Computed values

BaCuTeF (P4/nmm)
functional: LDA
remark: doubtful
average high-frequency dielectric constant: 7.282
long-wavelength index of refraction (isotropic average): 2.699

Ti4AlN3 MAX phase
functional: CHGNet 0.3.0 (machine-learned potential)
average volume per atom: 11.4 Å³/atom
experiment: volume 11.33 Å³/atom (diffraction)

hexagonal RbZrBr3 (P6_3/mmc)
functional: AM05
electronic DOS in a window of about ±0.2 eV centered on the Fermi energy: 0.476 states/eV per atom

Ba2NbSnO6 (P4/mmm)
functional: BLYP
remark: doubtful
electronic DOS in a window of about ±0.2 eV centered on the Fermi energy: 0.100 states/eV per atom

wurtzite InAs
functional: LDA
lowest zone-centre optic mode frequency (negative when imaginary): 39.83 cm^-1

trigonal AlYO3 (P3m1)
functional: PBE
harmonic average of the effective mass of holes over crystal directions: 1.284 m_0

Sn3SSe2 (Cmmm), +3.6% shear strain between [100] and [001]
functional: SevenNet-l3i5 (machine-learned potential)
energy relative to the unstrained structure: 1.333 meV per atom
shear stress: 0.444 GPa

rhombohedral MgAl2S2Se2 (R-3m), -2.4% isotropic strain within the (0001) plane
functional: PBE+D3(BJ)
lattice parameter a: 3.694 Å
unit cell dimension c: 37.80 Å
mass density: 3.349 g/cc
average nearest-neighbor distance: 2.288 Å
shortest Mg–X distance (X in the first shell): 2.529 Å
longest Mg bond length in the first coordination shell: 2.529 Å

orthorhombic Ga2AlAs3 (Imm2)
functional: PBE
average volume per atom: 23.9 Å³/atom

HfZrWC (P-6m2)
functional: PBEsol
formation energy from the elements: -0.24 eV/atom

La2LuAlO6 (R-3)
functional: SevenNet-l3i5 (machine-learned potential)
formation energy from the elements: -3.39 eV/atom

orthorhombic TiTa2Al9 (Fmmm), +1.5% isotropic strain within the (001) plane
functional: PBE
electronic DOS in a window of about ±0.4 eV centered on the Fermi energy: 0.269 states/eV per atom